Computed values

Ba$_{5}$Sr$_{3}$Ir$_{2}$ (Ibam) by r2SCAN -> volume per atom 49.7 Å^3/atom
TaRu$_{5}$ (P$\bar{6}$2m) by r2SCAN -> volume per atom 14.2 Å^3/atom
Ba$_{3}$Sn$_{2}$Bi$_{2}$ (C2/m) by r2SCAN+rVV10 -> volume per atom 39.2 Å^3/atom
BaAuGaGe2 (I-4m2) by r2SCAN -> volume per atom 22.8 Å^3/atom
perovskite CaPbO$_{3}$ by r2SCAN -> volume per atom 13.7 Å^3/atom
C$_{2}$H$_{6}$AlBr$_{3}$Te (Pbcm) by r2SCAN+rVV10 -> volume per atom 17.6 Å^3/atom [measured: volume 18.13 Å³/atom (100 K, diffraction)]
LaMgSn (Pnma) by r2SCAN -> volume per atom 28.4 Å^3/atom
Ca$_{3}$Zn$_{2}$ (Immm) by r2SCAN -> volume per atom 28.1 Å^3/atom